First-principles data

1. cubic cadmium telluride: HSE06 single-crystal elastic constant C33 51.0 GPa, single-crystal elastic constant C44 21.0 GPa, single-crystal elastic constant C66 21.0 GPa [experiment: C44 20.18 GPa (zinc blende, 298 K)]
2. Ag2 Gd1 in I4/mmm, no. 139: PBE0 (remark: in its own antiferromagnetic order) total magnetic moment per atom 0.00 μB/atom
3. Cu2 Rb1 S4 V1 in Ama2, no. 40, on the r2SCAN structure: G0W0 from r2SCAN, plus r2SCAN's shift by spin-orbit coupling calculated band-gap energy 2.01 eV [experiment: band gap 1.45 eV (optical measurement)]
4. PbVO3Cl in Pnma: HSE06 calculated E_g^dir 3.55 eV [experiment: band gap 2.25 eV (powder, diffuse reflectance)]
5. Ga3 Ge2 O10 Pr3 S3 in P-62c, no. 190: optB88-vdW volume per atom 15.8 Å^3/atom
6. rocksalt lead selenide: AM05 single-crystal elastic constant C33 132 GPa, single-crystal elastic constant C44 17.8 GPa, single-crystal elastic constant C66 17.8 GPa [experiment: C44 15.91 GPa (298 K)]
7. trigonal tellurium in P3_121, no. 152, on the r2SCAN+rVV10 structure: r2SCANh calculated band-gap energy 0.68 eV [experiment: band gap 0.32 eV (298 K)]
8. Ag1 I2 O8 V1 in Pccn, no. 56: revPBE+D3 volume per atom 14.0 Å^3/atom
9. lanthanum tetraboride in P4/mbm, no. 127: vdW-DF-cx heat of formation -0.61 eV/atom
10. Bi1 O12 Pb3 V3 in Cc, no. 9, on the r2SCAN structure: r2SCAN with independent particles and HSE06's gap, where absorption reaches 1 per μm (remark: by direct transitions alone, 0.12 eV above the indirect gap) calculated optical band gap energy 3.83 eV
11. B2 Co3 Lu1 in P6/mmm, no. 191: optB86b-vdW site-resolved spin magnetic moment of Co 0.00 μB
12. D022 VAl3 in I4/mmm: MS2 lattice constant a 3.745 Å, unit-cell parameter c 8.259 Å [experiment: a = 3.78, c = 8.321 Å (diffraction)]
13. La2 S5 Zr1 in Pnma, no. 62, on the r2SCAN structure: B3LYP calculated E_g^dir 2.39 eV
14. Ba1 Eu2 O5 Zn1 in Pnma, no. 62: r2SCAN+rVV10 volume per atom 14.3 Å^3/atom [experiment: volume 14.48 Å³/atom (diffraction)]
15. orthorhombic perovskite scandium aluminate: PBEsol heat of formation -3.36 eV/atom
16. Mn5Si3O12 in Ia-3d: B3LYP (remark: in the listed cell's axes, as a mean over any domains of the calculated C2/c structure) single-crystal elastic constant C11 218 GPa, single-crystal elastic constant C12 96.7 GPa, single-crystal elastic constant C13 96.7 GPa, single-crystal elastic constant C33 218 GPa, single-crystal elastic constant C44 53.6 GPa, single-crystal elastic constant C66 53.6 GPa
17. K3Mo10O30 in C2/m: r2SCAN+rVV10 longitudinal sound velocity 5.08 km s⁻¹, transverse sound velocity v_t 3.03 km s⁻¹, Debye characteristic temperature 385 K [experiment: K0.30MoO3 (alloy, C2/m): Debye temperature 320 K (calorimetric, low-temperature specific heat)]
18. eulytine-type bismuth germanate: LDA orientation-averaged shear modulus G 46.4 GPa, polycrystalline Young's modulus E 113 GPa, Poisson's ratio (polycrystalline average) 0.213, single-crystal elastic constant C11 133 GPa, single-crystal elastic constant C12 31.8 GPa, single-crystal elastic constant C13 31.8 GPa [experiment: C11 115.8 GPa (single crystal, 298 K), C12 27 GPa (single crystal, 298 K)]
19. Ca1 N2 Zn2 in P-3m1, no. 164: vdW-DF2 lattice constant a 3.536 Å, unit-cell parameter c 6.210 Å [experiment: a = 3.464, c = 6.01 Å (powder X-ray diffraction)]
20. delafossite CuFeO2 in R-3m: LAK volume per atom 11.8 Å^3/atom [experiment: volume 11.41 Å³/atom (diffraction)]
21. rocksalt sodium hydride: revPBE+D3 volume per atom 12.9 Å^3/atom [experiment: volume 14.53 Å³/atom (diffraction)]
22. cobalt fluoride in P4_2/mnm, no. 136: MS2 (remark: in its own antiferromagnetic order) total magnetic moment per atom 0.00 μB/atom
23. L12 trinickel silicide: rVV10 heat of formation -0.39 eV/atom [experiment: formation enthalpy -149 kJ/mol (298 K)]
24. zircon-type lutetium phosphate in I4_1/amd, no. 141: RPBE volume per atom 12.2 Å^3/atom [experiment: volume 11.45 Å³/atom (diffraction)]